First-principles data

Crystal; Space group; Case; Method; Remark; Result; experiment
As1 Mg1 Na1; P4/nmm; uniaxially strained by +0.75% along [001]; revPBE; -; theoretical band gap 0.88 eV; -
Ag2 La2 O10 Si3; I4/mmm; -; DFT (PBEsol); -; mean electron effective mass 0.62 m_e; -
zinc-blende AlP; -; -; DFT (PBE); -; "shear modulus (Hill average) 46.81 GPa; Young's modulus (Hill average) 118.1 GPa; elastic constant C11 125.4 GPa; elastic constant C12 61.31 GPa; elastic constant C44 60.32 GPa"; -
Al4 Ga1 In1 N6; P3m1; -; PET-OMat-S (machine-learned potential); without LO-TO splitting; highest zone-center phonon frequency 821 cm-1; -
As1 Cl1 Cu1 Ga1; I212121; at 4 GPa; PBE+D3(BJ); -; mean electron effective mass 0.10 m_e; -
w-BN; P63mc; -; HSE06 hybrid DFT; -; theoretical band gap 6.66 eV; BN (hexagonal, P63/mmc): band gap 6.4 eV (approximate)
C3 Hf1 Si3 Ta5; Cm; -2% isotropic strain within the (001) plane; PET-MAD-S 1.6 (machine-learned potential); -; "energy relative to the unstrained cell 13.93 meV/atom; mean in-plane stress, positive in tension -8.079 GPa"; -
Al1 O3 Y1; R-3c; +1% isotropic strain within the (0001) plane; DFT (PBE); -; theoretical smallest direct gap 5.029 eV; -
As1 Cr1; Pnma; -; DFT (PBEsol); -; "density 7.263 g/cm³; mean distance to the nearest neighbour 2.405 Å; lattice constant a 5.451 Å; lattice constant b 3.542 Å; lattice constant c 6.012 Å; mean distance from the Cr site to its 6 nearest neighbours 2.482 Å"; density 6.81 g/cm³ (B31 (MnP type)), a = 5.652, b = 3.469, c = 6.208 Å (powder X-ray diffraction, on the paper's own axes)
ErFe6Ge6; P6/mmm; -; DFT (PBE); -; "lattice constant a 5.090 Å; lattice constant c 8.132 Å"; -
Na1 P1 Zn1; P4/nmm; uniaxially strained by +3% along [001]; DFT (PBEsol); without LO-TO splitting; highest zone-center phonon frequency 289 cm-1; -
Al1 Ga1 In1 O6 Sc1; R3; uniaxially strained by -3% along [0001]; DFT (PBE); -; mean electron effective mass 0.35 m_e; -